DFT results

* 4H-SiC (101̄0), 10.7 Å film, hydrogen-capped: BLYP ionization energy 4.87 eV
* LaPd2Sb2 in P4/nmm, Ca substituting for La, 1 in 6: DFT-LDA lattice constant a 4.593 Å, lattice constant c 10.35 Å, mean distance from the doped site to its 18 nearest neighbours 3.528 Å, change in volume per atom -0.153 %
* hexagonal FeGe in P6/mmm, neutral vacant Ge site (Va(Ge)) (site 1 of 2), 36-atom cell: GGA-PBE density of states within about 0.4 eV of the Fermi level 0.761 states/eV per atom, spin polarisation near the Fermi level -49.31 %, net spin moment of the cell 26.31 μB, largest spin moment on one atom 1.735 μB
* monoclinic SnGeS₂Se₂ in C2/m, free-standing 2D crystal, 2 layers: HSE06@PBE electron affinity 5.43 eV
* tetragonal HfNbCN in P4/mmm: GGA-PBE density of states within about 0.2 eV of the Fermi level 0.367 states/eV per atom, mean Fermi velocity 7.688 10⁵ m/s
* MnNbAs₂, (101̄0) surface slab, about 9 Å thick, with Sn for the outermost As: GGA-PBEsol density of states within about 0.2 eV of the Fermi level 0.858 states/eV per atom, spin polarisation near the Fermi level -18.17 %, largest spin moment on one atom 3.230 μB
* Cd2Sn3O8 in C2/m: GGA-PBE (remark: doubtful) mean electronic relative permittivity 4.475, long-wavelength refractive index (mean over directions) 2.115
* InAlPSb in R3m, neutral P vacancy, 28-atom cell, from the pure elements: PET-OMat-S+D3(BJ) (machine-learned potential) formation energy 2.54 eV
* D023 HfAl₃ (100), 7.9 Å film: GGA-PBE (remark: doubtful: it includes the strain energy of another functional's geometry) surface energy 1.69 J/m²
* orthorhombic Pt₂GeSi (100) in Pmn2₁, 7.3 Å film: WC density of states within about 0.2 eV of the Fermi level 0.425 states/eV per atom
* rhombohedral Sn₂SeTe in R3̄m, neutral vacant Se site (Va(Se)), 28-atom cell: GGA-PBE (remark: doubtful) net spin moment of the cell 0.197 μB, largest spin moment on one atom 0.019 μB
* monoclinic Ge₂Si₃ (001) in C2/m, 10.7 Å film, hydrogen-capped: DFT-LDA calculated smallest direct gap 1.137 eV
* rhombohedral Nb₂CN in R3̄m: GGA-PBEsol lattice constant a 3.126 Å, lattice constant c 15.35 Å
* trigonal CdHgZnSe₃ (112̄0) in P3m1, 8.6 Å film: HSE calculated band gap 1.92 eV
* ZB InP (110), 12.6 Å film: PBEsol+D3(BJ) electron affinity 4.25 eV; vs experiment: electron affinity = 4.4 eV ((110) face, derived from the photoelectric threshold)
* tetragonal Li₃Ag₂ in P4/mmm: PBE+D4 (remark: doubtful: it includes the strain energy of another functional's geometry) formation energy -0.11 eV per atom
* PtPdTe2S2 in Pm: PBE+D3(BJ) lattice constant a 4.722 Å, lattice constant b 3.825 Å, lattice constant c 6.643 Å
* rhombohedral Zn₂NCl in R3m: PBE+D3(BJ) volume 16.5 Å³ per atom
* monoclinic Ag₄Al₃GaSe₄Te₄ in C2: GGA-PBEsol density 5.429 g/cm³, mean distance to the nearest neighbour 2.526 Å, lattice constant a 8.642 Å, lattice constant b 11.53 Å, lattice constant c 8.649 Å, β of the conventional cell 91.36 °
* PbPTe₃, Se substituting for P (Se(P)) in a sheet, 1 in 6: DFT-LDA calculated widest gap near the Fermi level 0.437 eV, calculated gap between filled and empty levels 0.000 eV
* orthorhombic InGaN₂ (010) in Pmc2₁, 11.8 Å film: GGA-PBE electron affinity 4.62 eV
* TaWSe4 in P-6m2, neutral Se-on-W antisite, 24-atom cell: vdW-DF-cx density of states within about 0.4 eV of the Fermi level 0.523 states/eV per atom
* orthorhombic TiIrSi₂ in Pmc2₁: r²SCAN calculated band gap 0.00 eV
* orthorhombic VWSi₄ (010) in Cmmm, 11.7 Å film: r²SCAN density of states within about 0.2 eV of the Fermi level 0.536 states/eV per atom